DFT results

Within HSE06 hybrid DFT, MgZnO2 (space group R3m) (-4.5% uniaxial strain along [11-20]) is found to have a theoretical direct band gap of 3.297 eV. Experimentally, MgZnO2 (alloy, P63mc) has a band gap of 4.5 eV (film).

Within TPSSh, monoclinic AlGa2P2Sb (space group Cm) is found to have a theoretical direct band gap of 1.450 eV.

Within r2SCAN+rVV10, trigonal B4P3Sb (space group P3m1) is found to have a theoretical direct band gap of 1.420 eV.

monoclinic Ge2O7Y2 (space group C2/m) (+1% biaxial strain in the (001) plane) was studied in DD-RSH-CAM, where its theoretical direct band gap equals 7.854 eV.

Within HSE06 hybrid DFT, monoclinic Li2O3Pt (space group C2/m) (+2.25% uniaxial strain along [100], other dimensions held) is found to have a theoretical direct band gap of 3.773 eV. In experiments on unstrained Li2O3Pt (C2/m), the band gap is 2.3 eV (UV-visible reflectance).

Within r2SCANh+SOC, cubic GaO4P (space group F-43m) is found to have a theoretical direct band gap of 6.196 eV. Experimentally, GaO4P (P3121) has a band gap of 7.1 eV.

3R-AlCuO2 (-3% biaxial strain in the (11-20) plane, other dimensions held) was studied in DD-RSH-CAM, where its theoretical direct band gap equals 5.001 eV.

tetragonal Mg2SeTe3Zn2 (space group P-4m2) (+2.25% shear strain between [100] and [001]) was studied in HSE06 hybrid DFT, where its theoretical direct band gap equals 2.488 eV, its strain energy Es equals 1.040 meV atom⁻¹ and its shear stress σs equals 0.500 GPa.

Within HLE16, monoclinic AlGaO8V2 (space group C2/m) is found to have a theoretical direct band gap of 2.902 eV.

wurtzite InSb (space group P63mc) (+3% shear strain between [0001] and [1-100]) was studied in HSE12, where its theoretical direct band gap equals 0.577 eV, its strain energy Es equals 2.245 meV atom⁻¹ and its shear stress σs equals 0.694 GPa. In experiments on unstrained InSb (sphalerite, F-43m), the band gap is 0.17 eV (300 K, direct).

Within HSE06 hybrid DFT, tetragonal Al3As2Sb (space group I-4m2) (-4.5% biaxial strain in the (001) plane) is found to have a theoretical direct band gap of 1.934 eV.

Within DD-RSH-CAM+SOC, In2O3 (space group C2/m) is found to have a theoretical direct band gap of 3.105 eV. Experimentally, In2O3 (cubic, Ia-3) has a band gap of 2.8 eV.

Within rSCAN, cubic BiCl6Cs2Li (space group Fm-3m) is found to have a theoretical direct band gap of 4.339 eV.

Within HSE06 hybrid DFT, cubic MnRhSnTi (space group F-43m) is found to have a theoretical direct band gap of 1.369 eV.

Within GW (G0W0@r2SCAN), tetragonal CdHg2MgSe4 (space group I-42m) (-0.8% uniaxial strain along [100]) is found to have a theoretical direct band gap of 1.078 eV.

orthorhombic Al2GaN4Sc (space group Cmmm) (at 16 GPa) was studied in r2SCAN+rVV10, where its theoretical direct band gap equals 2.741 eV.